FeRuO4 [P21/c], (11-1) surface, ending in O over FeRuO2, from the bulk band edges / hybrid DFT (HSE06) / ionization energy: 7.65 eV
monoclinic ZrO2 [P21/c], La on Zr's site next to Y on Zr's site / hybrid DFT (HSE06) (remark: the host may rearrange around La_Zr–Y_Zr(+2); the host may rearrange around La_Zr–Y_Zr(+1)) / transition level above valence band (+2/+1): 0.37 eV / transition level below conduction band (+2/+1): 4.84 eV
GaAl3N4 [P-43m], (210) surface, ending in Ga (out of GaAl) over half a plane of N, half a plane of Al and 2 N, from the bulk band edges / hybrid DFT (HSE06) / ionization energy: 5.74 eV
orthorhombic TaCuRb2Se4 [Fddd], Mg_Cu defect / r2SCAN+rVV10 with HSE06 band edges / unpaired electrons (charge +1): 0.00 / unpaired electrons (charge 0): 1 / unpaired electrons (charge -1): 2
orthorhombic Fe2LaCaO6 (001) [Pmn21], outermost layer 2 O, subsurface O, from the bulk band edges / hybrid DFT (HSE06) / electron affinity: 5.19 eV
monoclinic P2N6H10S [P21/c], V_N defect, Wyckoff position 4e at (0.17, 0.62, 0.68), chemical potentials fixed by the host's decomposition products / r2SCAN+rVV10 with HSE06 band edges (remark: further charges may be stable) / formation energy with Fermi level in mid gap: 1.82 eV
tetragonal HfZnN2 (101) [I41/amd], outermost layer ZnN, subsurface HfN / DFT (r2SCAN) / calculated gap at face: 1.47 eV
HfReSi [P-62m], neutral Si vacancy, site 2d at 1/3 2/3 0.5, Si-rich / DFT (r2SCAN) / defect formation energy: 4.32 eV
Pt5Ga3 [Cmmm], (110) surface, ending in Ga over 2 Pt / DFT (r2SCAN) / work function: 4.18 eV
rhombohedral Al5Mo [R-3c] / DFT (r2SCAN) / volume: 15.2 Å³/atom; vs observed: volume = 15.47 Å³/atom (diffraction)
AgTe2Se4 [P-1], (010) surface, ending in half a plane of Ag over Se / r2SCAN+rVV10 / surface energy: 0.29 J/m2
orthorhombic ZnCaO2 (100) [Pnma], outermost layer O, subsurface CaZn / DFT (r2SCAN) / outer atoms move out from slab middle (O): -0.11 Å